Calculated properties

[PBEsol] ordered CoNiSn0.5Si0.5 (Pmc21): electronic density of states near the Fermi level (within about 0.4 eV) = 0.979 states/eV per atom, largest local spin magnetic moment μ_spin = 0.064 μB
[LDA] MnMg6As2 (P-62m), -1.5% [0001] uniaxial strain: electronic density of states near the Fermi level (within about 0.2 eV) = 0.664 states/eV per atom, spin polarization near EF = -50.41 %, largest local spin magnetic moment μ_spin = 3.221 μB
[HSE06] CoIn2GeO6 (R3): largest local spin magnetic moment μ_spin = 2.723 μB
[PBEsol] CrOCl, 2D form: computed energy gap = 0.64 eV
[HSE06+D3] orthorhombic Sb2S3, applied [001]–[010] shear of +1.5%: nearest-neighbor distance averaged over all atoms = 2.485 angstrom, shortest Sb–neighbor distance in the first coordination shell = 2.447 angstrom, maximum first-shell Sb–neighbour separation r_max = 2.831 angstrom
[MACE-MPA-0 (machine-learned potential)] Nb2WTa5 (Imm2): average volume per atom = 18.0 Å3/atom
[PBEsol] Co5Pd3 (R3m), spins ferromagnetic: E_form = 0.10 eV/atom
[r²SCAN] CuAu-type PtNi: electronic density of states near the Fermi level (within about 0.2 eV) = 0.998 states/eV per atom, mean Fermi velocity ⟨vF⟩ = 4.111 10⁵ m/s, spin polarization near EF = -62.06 %, largest local spin magnetic moment μ_spin = 0.947 μB [measured: Ni0.5Pt0.5 (alloy, Fm-3m): ordered moment = 0.28 μB (for Ni, magnetic diffuse neutron scattering)]